Computed values

DFT-PBEsol predicts that K2FeCoSe4 [C2] (-2.4% isotropic strain within the (001) plane) has a net magnetization of 0.13 μB per atom. optB88-vdW predicts that chromium sulfur bromide [Pmmn] (alternating spin-up and spin-down (110) planes) has a net magnetization of 0.00 μB per atom. In experiments on CrSBr (orthorhombic layered van der Waals, Pmmn), the saturation moment per atom is 0.9167 μB (single crystal, in a saturating field, magnetization). DFT (LDA) gives Co3Ag3Sn2 [R3m] a net magnetization of 0.37 μB per atom. DFT-PBEsol predicts that Rb2MnF4 [I4/mmm] (+0.75% biaxial strain in the (001) plane) has a net magnetization of 0.00 μB per atom.